compound  symmetry  case  method  remark  result  expt.
AlBSb₂  Cm, monoclinic  -  r²SCAN  -  volume 20.0 Å³ per atom  -
C2H3N  P21/c  -  vdW-DF2  without LO-TO splitting  highest zone-center phonon frequency 3038 cm⁻¹  highest zone-centre phonon = 3000 cm⁻¹ (81 K, infrared transmission)
CaCu5-type LaNi5  P6/mmm  +2.25% shear strain between [0001] and [11-20]  GGA-PBEsol  -  mean distance to the nearest neighbour 2.474 Å; shortest distance from Ni to its first shell of neighbours 2.397 Å; longest distance from Ni to its first shell of neighbours 2.457 Å  -
TlZr₅  Amm2, orthorhombic  -  RPA@r2SCAN  -  formation energy -0.02 eV per atom  -
Cd₄La₃Zn₂  C2/m, monoclinic  -  SevenNet-0 (machine-learned potential)  -  lowest optical phonon at the zone centre (negative if imaginary) 27.60 cm⁻¹  -
AuSn  Cmmm, orthorhombic  -  GGA-PBEsol  -  density of states within about 0.2 eV of the Fermi level 0.438 states/eV per atom; mean Fermi velocity 11.80 10⁵ m/s; shear modulus (Hill average) 5.14 GPa; Young's modulus (Hill average) 15.13 GPa; energy relative to the P4/mmm structure 3.91 meV/atom; Poisson's ratio (Hill average) 0.472  AuSn (P63/mmc): Young's modulus = 71 GPa (resonance); AuSn (δ, P63/mmc): Poisson's ratio = 0.3 (bulk specimen, resonance)
CCoGaMo  P3̄m1, trigonal  -  GGA-PBEsol  -  volume 11.6 Å³ per atom  -
Ba₃MoN₃  Cmcm, orthorhombic  -  r²SCAN  -  volume 22.4 Å³ per atom  -
Ir₂Nb₃Zr₃  Pmm2, orthorhombic  -  r²SCAN  -  bulk modulus 186 GPa  -
NNi₈  Fm3̄m, cubic  spin-restricted  TASK  -  density of states within about 0.2 eV of the Fermi level 1.390 states/eV per atom  -
FeGe₂Mn  P4/mmm, tetragonal  -0.75% equibiaxial strain in (100)  N12  -  density of states within about 0.2 eV of the Fermi level 0.753 states/eV per atom; mean Fermi velocity 2.988 10⁵ m/s; spin polarisation near the Fermi level -36.95 %; largest spin moment on one atom 0.617 μB; energy relative to the unstrained cell 1.735 meV/atom; mean in-plane stress, positive in tension -2.860 GPa  -
CaCl₆Cr  R3̄, rhombohedral  -  GGA-PBEsol  without LO-TO splitting  highest zone-center phonon frequency 317 cm⁻¹  -
Al₂MnNi  P4/mmm, tetragonal  -  r2SCAN+rVV10  -  net magnetic moment 0.69 μB per atom  Ni0.5Mn0.5Al (alloy, Pm-3m): saturation moment per atom = 0.385 μB (4 K, vibrating sample magnetometry)
InGa3P2As2  R3m  at 8 GPa  HSE  doubtful: the cell isn't fully relaxed  theoretical smallest direct gap 1.390 eV  -
Cd3HgSSe3  Pm  -  LMBJ  -  mean electron effective mass 0.16 electron masses  -
C  R-3m  +2.4% shear strain between [1-100] and [11-20]  rVV10  -  theoretical band gap 0.00 eV  unstrained C (phase not stated): band gap = 5.47 eV (300 K)